Calculated properties

Ca4PdGe (space group C2/c, #15) by r2SCAN meta-GGA => bandwidth of hyperbolic dispersion 0.00 eV, average interband ε₂ between 800 and 2500 nm 23
MnIr3 (space group Pmmm) by r2SCAN meta-GGA => E_form -0.21 eV atom⁻¹
MgAu4Al2 (space group P63/mmc) by r2SCAN meta-GGA => orbital-resolved DOS at E_F for Au 5d (eV⁻¹ per Au atom) 0.050, orbital-resolved DOS at E_F for Al 3p (eV⁻¹ per Al atom) 0.21
C8H7BrN2 (space group P2_1/c, #14) by r2SCAN+rVV10 => hole effective mass along the b axis 11 m_0, hole mass 35° off the a-axis 20 m_0, m*_h (16° off [101]) 32 m_0
CrCoRuAl (space group F-43m) by r2SCAN meta-GGA => 3d orbital population per Cr atom (occupied states) 5.0, centroid of the occupied Cr 3d PDOS (E_VBM = 0) -2.10 eV, 3d orbital population per Co atom (occupied states) 7.9, centroid of the occupied Co 3d PDOS (E_VBM = 0) -2.00 eV, 4d orbital population per Ru atom (occupied states) 7.5, centroid of the occupied Ru 4d PDOS (E_VBM = 0) -2.84 eV
CaNi2Al8 (space group Pbam) by r2SCAN meta-GGA => elastic stiffness constant C11 193 GPa, elastic stiffness constant C12 53.6 GPa, elastic stiffness constant C13 50.0 GPa, elastic stiffness constant C22 165 GPa, elastic stiffness constant C23 67.0 GPa, elastic stiffness constant C33 189 GPa
Fe3GaB (space group C2/m) by r2SCAN meta-GGA => absolute value of eQV_zz/h at the boron nucleus 0.130 MHz, highest B NQR frequency 0.071 MHz
Ca2Zn3Sn (space group Fmmm) by r2SCAN meta-GGA => E_form -0.43 eV atom⁻¹
MnGaTeO6 (space group C2/c, #15) by r2SCAN+U => Curie point T_c 40 K, mean-field estimate of the ordering temperature 58 K, θ_CW 58 K, bandwidth of spin-wave excitations 16 meV, D_sw 29 meV Å², exchange stiffness 0.48 pJ/m
CuWO4 (space group P2_1/c, #14) by r2SCAN meta-GGA => calculated E_g 0.93 eV; vs experimental value: CuWO4 (triclinic, wolframite-related, P-1): band gap 2.3 eV (300 K, optical absorption)
AcNiIrO6 (space group P312, #149), recoil-free γ-ray resonance absorption by iridium-193 by r2SCAN meta-GGA => δ_IS (Ir, rel. to Ir metal) 0.85 mm/s
Mn2P3O10 (space group P2_1/m, #11) by HSE06 hybrid DFT => calculated minimum direct energy gap 0.55 eV
Bi2Pt2O7 (space group Fd-3m) by r2SCAN + SOC => spin-orbit splitting energy Δ_0 of the valence band 0.38 eV, valence-band spin splitting 0.00 meV, valence-band spin-splitting coefficient α 0.00 eV Å, spin-splitting energy ΔE (CB) 0.00 meV, linear spin-splitting coefficient of the conduction band 0.00 eV Å
Mg6PdSb2 (space group P-62m, #189) by r2SCAN meta-GGA => ε_1 at 633 nm 3.3, imaginary permittivity ε″ at 633 nm 19
CuAg2 (space group I4/mmm, #139) by r2SCAN meta-GGA => average atomic basin volume of copper from Bader analysis 11.9 Å3, average atomic basin volume of silver from Bader analysis 17.1 Å3
Sr4Sn4O11 (space group P1, #1) by r2SCAN meta-GGA => elastic stiffness constant C24 -9.3 GPa, elastic stiffness constant C25 3.8 GPa, elastic stiffness constant C26 9.9 GPa, elastic stiffness constant C34 -3.0 GPa, elastic stiffness constant C35 -1.2 GPa, elastic stiffness constant C36 27.3 GPa